Computed values

trigonal HgTiNSb in P3m1, No. 156 was studied in MACE-MPA-0 (machine-learned potential) (remark: doubtful: it relaxed to a cell whose proportions differ from the given one's by over 8%), where its volume per atom equals 27 Å³/atom.
Within DFT-PBEsol, tetragonal RbKMg$_{2}$F$_{6}$ (rubidium potassium magnesium fluoride) in P4/mmm, No. 123 (-0.8% (001) biaxial strain) is found to have a volume per atom of 13 Å³/atom.
HgZn3S3Te in Cm (+0.75% uniaxial strain along [001]) was studied in Stillinger-Weber (force field), where its volume per atom equals 23 Å³/atom.
In4GaBi5 in I-4m2 was studied in DFT-PBE, where its volume per atom equals 39 Å³/atom.
Within PBE+D3(BJ), tetragonal CuSnO$_{2}$ (copper tin oxide) in I4mm, No. 107 is found to have a volume per atom of 16 Å³/atom.
Within r2SCAN+D3(BJ)-ATM, Cs2SnI6 in Fm-3m is found to have a volume per atom of 45 Å³/atom. Experimentally, it has a volume of 43.67 Å³/atom (293 K, diffraction).
Within DFT-PBE, cubic PbTiO$_{3}$ (optimization started from an orthorhombic Pmmm cell) is found to have a volume per atom of 13 Å³/atom. Experimentally, PbTiO3 (P4mm) has a volume of 12.66 Å³/atom (90 K, diffraction).
monoclinic Ta$_{2}$Nb$_{3}$N$_{5}$ (tantalum niobium nitride) in C2/m, No. 12 (under 2 GPa pressure) was studied in AM05, where its volume per atom equals 10 Å³/atom.
Within rVV10, anti-NiAs-type NbN (ε_[0001] = +3%, uniaxial) is found to have a volume per atom of 11 Å³/atom. As measured, unstrained NbN (P63/mmc) has a volume of 10.55 Å³/atom (diffraction).
monoclinic SnZnTe$_{2}$ (tin zinc telluride) in Cm, No. 8 was studied in DFT-PBE, where its volume per atom equals 30 Å³/atom.
rhombohedral SnSi$_{4}$Ge$_{5}$ in R3m, No. 160 (-0.75% (0001) biaxial strain) was studied in MACE-MPA-0 (machine-learned potential), where its volume per atom equals 23 Å³/atom.
Within PBE+D4, trigonal Ga$_{2}$NP in P3m1, No. 156 is found to have a volume per atom of 16 Å³/atom.
ScIn2GaO6 in R3 was studied in r2SCAN+D3(BJ), where its volume per atom equals 12 Å³/atom.
Within DFT (LDA), AlB2P3 in Fmm2 is found to have a volume per atom of 18 Å³/atom.
Within DFT-PBEsol, orthorhombic In$_{4}$PAs$_{3}$ in Pmm2, No. 25 is found to have a volume per atom of 28 Å³/atom.
Within GFN1-xTB (tight binding), rhombohedral Sn$_{4}$PbGe$_{5}$ (tin lead germanide) in R3m, No. 160 is found to have a volume per atom of 29 Å³/atom.